crystal & space group & case & experiment & theory & result \\
\hline
LiC & #71 & - & volume = 11.99 Å³/atom (diffraction) & PET-OMat-S (machine-learned potential) & volume per atom 11.7 Å^3/atom \\
TaWS$_{2}$Se$_{2}$ & #156 & at 6 GPa & - & LDA (VWN) & DOS within ~0.2 eV of E$_{F}$ 0.439 states/eV per atom \\